Simulation summary

RPBE run on LiTa₂S₄ (lithium tantalum sulfide), isolated sheet finished: density of states within about 0.4 eV of the Fermi level = 0.354 states/eV per atom
r2SCAN+D3(BJ) run on TaSnS₃Se (space group Pm), isolated sheet, 1-layer-thick film finished: cleavage energy = 0.3 J/m2
HSE06@PBE run on rock-salt BaSe (110) surface, 14.1 Å thick film finished: electron affinity = 1.9 eV [experiment: BaSe (cubic, Fm-3m): electron affinity = 0.95 eV (298 K)]
DFT-r2SCAN run on ordered PtGe₀.₅Si₀.₅ (010) surface (space group Pmc2₁), 12.0 Å thick film (remark: doubtful: it includes the strain energy of another functional's geometry) finished: surface energy = 1.8 J/m2
DFT-PBEsol run on L12 Ni₃Fe (111) surface, 4.0 Å thick film finished: work function = 5.1 eV
PBE+D3(BJ) run on HfZrSe₂Te₂ (space group P2/m) finished: lattice constant a = 6.421 Å, lattice constant b = 3.755 Å, lattice constant c = 6.592 Å, β of the conventional cell = 91.72 °
PBE+D3(BJ) run on 4H-NbSe₂ (space group P6̄m2), isolated sheet, 2-layer finished: work function = 5.6 eV [experiment: NbSe2 (P63/mmc): work function = 5.9 eV]
rev-vdW-DF2 run on ZrSSe (space group P3̄m1), isolated sheet, 2-layer finished: cleavage energy = 0.4 J/m2
PBE+D3(BJ) run on W₃MoS₂Se₆ (space group P3m1), neutral Se monovacancy (V_Se) (site 3 of 6), 36-site supercell, all Δμ = 0 relative to the elemental phases finished: formation energy = 3.0 eV
DFT-PBEsol run on Tl₂Ga₂SeTeS₂ (space group Pma2) finished: density = 6.710 g/cm³, mean distance to the nearest neighbour = 2.595 Å, lattice constant a = 6.353 Å, lattice constant b = 7.987 Å, lattice constant c = 7.987 Å, mean distance from Te to its 2 nearest neighbours = 2.630 Å
DFT-PBE run on Cs₄PBr (space group R3̄m) finished: volume = 54 Å³/atom
HSEsol run on KNaPdH₄ (potassium sodium palladium hydride) (space group I4̄m2) finished: calculated band gap = 3.5 eV
DFT-r2SCAN run on HfZr3 (space group P-6m2), (11-20) surface, 9.5 Å film finished: work function = 3.1 eV
RPBE run on SrIrO₃ (strontium iridium oxide) (space group Cmcm), neutral Ir monovacancy (V_Ir), simulation box of 30 atoms finished: density of states within about 0.4 eV of the Fermi level = 0.681 states/eV per atom
rSCAN run on ordered Nb₃Al₀.₅In₀.₅ (space group Pm3̄), neutral Al monovacancy (V_Al), simulation box of 32 atoms finished: density of states within about 0.4 eV of the Fermi level = 1.163 states/eV per atom
DFT (LDA) run on GeBi₂Sb₂Te₇ (space group P3m1), Ti-on-Sb substitution (Ti_Sb) (site 2 of 2), sublattice concentration 1/6 finished: net spin moment of the cell = 0.992 μB, largest spin moment on one atom = 0.654 μB
DFT-PBE run on ordered Ga₀.₈Al₀.₂Sb (space group R3m) finished: lattice constant a = 4.400 Å, lattice constant c = 53.80 Å, density = 5.053 g/cm³, mean distance to the nearest neighbour = 2.691 Å, shortest distance between two atoms = 2.688 Å
PBE+D3(BJ) run on TiSSe (space group P3m1), isolated sheet, 1-layer-thick film finished: cleavage energy = 0.5 J/m2
PW91 run on GaAlO₃ (gallium aluminum oxide) (space group R3̄), (0001) face, 17.7 Å thick film (remark: doubtful: it includes the strain energy of another functional's geometry) finished: surface energy = 1.3 J/m2
SevenNet-l3i5 (machine-learned potential) run on intermetallic CuHfZr (space group C2/m) (remark: doubtful: it relaxed to a cell whose proportions differ from the given one's by over 8%) finished: volume = 19 Å³/atom
DFT-PBE run on Nb2CrB2 (space group P4/mbm), neutral Cr vacancy, 30-atom cell finished: density of states within about 0.4 eV of the Fermi level = 0.375 states/eV per atom
SevenNet-l3i5 (machine-learned potential) run on Hf4TiN5 (space group I4/mmm), neutral O interstitial, 50-atom cell, from the pure elements finished: formation energy = -0.8 eV
PBE+D3 run on InAlO₃ (indium aluminum oxide) (space group P6₃/mmc), (101̄0) face, 5.6 Å thick film finished: electron affinity = 4.4 eV
SevenNet-0+D3(BJ) (machine-learned potential) run on ordered Mg₀.₅Zn₀.₅O (space group P4̄m2), In-on-Zn substitution (In_Zn), sublattice concentration 1/8 finished: substitution energy = 0.7 eV
HSE06@PBE run on rock-salt SrO (001) surface (space group Fm3̄m), 15.4 Å thick film finished: calculated band gap = 3.8 eV [experiment: bulk SrO (Fm-3m): band gap = 5.77 eV]
DFT-PBE run on InGa2N3 (space group Cm) finished: calculated widest gap near the Fermi level = 0.679 eV, calculated gap between filled and empty levels = 0.679 eV
LAK run on ordered In₀.₅Ga₀.₅S (100) surface (space group Pmn2₁), 5.7 Å thick film finished: ionization potential = 5.9 eV
DFT-PBEsol run on In₂Ga₄ScAlO₁₂ (space group P1) finished: electron effective mass = 0.26 m_e
GLLB-SC run on rock-salt BaS (space group Fm-3m), (110) surface, 6.8 Å film finished: calculated band gap = 3.7 eV [experiment: bulk BaS (rock salt, Fm-3m): band gap = 3.78 eV (indirect)]
RPBE run on intermetallic Be₄TiV (space group F4̄3m) finished: density of states within about 0.4 eV of the Fermi level = 0.591 states/eV per atom, spin polarisation near the Fermi level = -38.22 %, largest spin moment on one atom = 1.399 μB
DFT-r2SCAN run on BaZnSbF (space group P4/nmm), Li-on-Zn substitution (Li_Zn), sublattice concentration 1/8 finished: substitution energy = -0.9 eV
DFT-r2SCAN run on Ga₂NP (112̄0) surface (space group R3m), 7.0 Å thick film finished: mean distance to the nearest neighbour = 2.010 Å, distance between the film's outermost nuclei = 6.320 Å, shortest distance between two atoms = 1.874 Å